DFT results

formula	symmetry	case	functional	result	measured
CdSnPSb	I212121	Al substituting for Sn, 1 in 8	r²SCAN	lattice constant a 6.113 Å; lattice constant b 6.226 Å; lattice constant c 12.39 Å; mean distance from the doped site to its 4 nearest neighbours 2.539 Å; change in volume per atom -1.550 %	-
SbSe	No. 164	Cl atom occupying a Se lattice site (Cl_{Se}) (site 3 of 3), 1 out of 24	r²SCAN+D3(BJ)	lattice constant a 4.091 Å; lattice constant c 23.15 Å; mean distance from the doped site to its 6 nearest neighbours 3.056 Å; change in volume per atom 0.657 %	-
orthorhombic calcium titanium trioxide	-	-	HSE06	lattice constant a 5.435 Å; lattice constant b 7.610 Å; lattice constant c 5.354 Å	a = 3.84 Å (perovskite, pseudocubic cell, true structure orthorhombic, on the paper's own axes)
orpiment (As2S3)	P21/c	-	r²SCAN+D3(BJ)	lattice constant a 4.287 Å; lattice constant b 9.626 Å; lattice constant c 12.18 Å	a = 4.22, b = 9.57, c = 11.46 Å (monoclinic layered orpiment, powder XRD, on the paper's own axes)
BiBr6CsGe	No. 149	-	PBEsol	lattice constant a 7.251 Å; lattice constant c 8.042 Å; density 4.054 g/cm³; mean distance to the nearest neighbour 2.890 Å; shortest distance between two atoms 2.794 Å	-
S3Se3Sn2Ta	No. 156	Br atom occupying a Se lattice site (Br_{Se}) (site 1 of 3), doped with 8.33% bromine	r²SCAN+D3(BJ)	lattice constant a 3.646 Å; lattice constant c 18.32 Å; mean distance from the doped site to its 3 nearest neighbours 2.846 Å; change in volume per atom 0.677 %	-
Mg2Pb	Fm-3m	Ag substituting for Mg, 1 in 16	r²SCAN	lattice constant a 6.813 Å; mean distance from the doped site to its 4 nearest neighbours 2.973 Å; change in volume per atom -0.307 %	-
PdSiZr	No. 62	Cu atom occupying a Pd lattice site (Cu_{Pd}), doped with 25% copper	r²SCAN	lattice constant a 6.605 Å; lattice constant b 3.903 Å; lattice constant c 7.550 Å; mean distance from the doped site to its 12 nearest neighbours 2.816 Å; change in volume per atom -1.184 %	-
AgBa2In2	No. 12	Mg atom occupying an In lattice site (Mg_{In}) (3-fold site), 1 out of 12	r²SCAN	lattice constant a 12.75 Å; lattice constant b 5.352 Å; lattice constant c 10.32 Å; mean distance from the doped site to its 3 nearest neighbours 2.893 Å; change in volume per atom -0.104 %	-
Ca5In4Zn	No. 123	-	r²SCAN	lattice constant a 3.823 Å; lattice constant c 18.84 Å; density 4.373 g/cm³; mean distance to the nearest neighbour 3.285 Å; shortest distance between two atoms 3.228 Å	-
dititanium carbide (Ti2C)	No. 141	Pb atom occupying a Ti lattice site (Pb_{Ti}), 1 out of 16	r²SCAN	lattice constant a 6.138 Å; lattice constant c 8.686 Å; mean distance from the doped site to its 3 nearest neighbours 2.548 Å; change in volume per atom 2.184 %	-
CoC6N6H3	P-31m	-	r²SCAN	lattice constant a 6.405 Å; lattice constant c 5.600 Å	a = 6.412, c = 5.718 Å (8 K, neutron powder diffraction)
AgAl4	I4/mmm	Pd substituting for Ag, 1 in 5	r²SCAN	lattice constant a 2.852 Å; lattice constant c 19.58 Å; mean distance from the doped site to its 12 nearest neighbours 2.791 Å; change in volume per atom -1.379 %	-
tricopper silicide (Cu3Si)	No. 221	-	r²SCAN	lattice constant a 3.597 Å; density 7.801 g/cm³; mean distance to the nearest neighbour 2.544 Å; shortest distance between two atoms 2.544 Å	-
InSbTe2	No. 123	-	r²SCAN	lattice constant a 4.446 Å; lattice constant c 6.269 Å	-
AgAl3As2Se2	No. 115	P atom occupying a Se lattice site (P_{Se}), 1 out of 8	r²SCAN	lattice constant a 3.975 Å; lattice constant c 11.94 Å; mean distance from the doped site to its 4 nearest neighbours 2.364 Å; change in volume per atom -0.921 %	-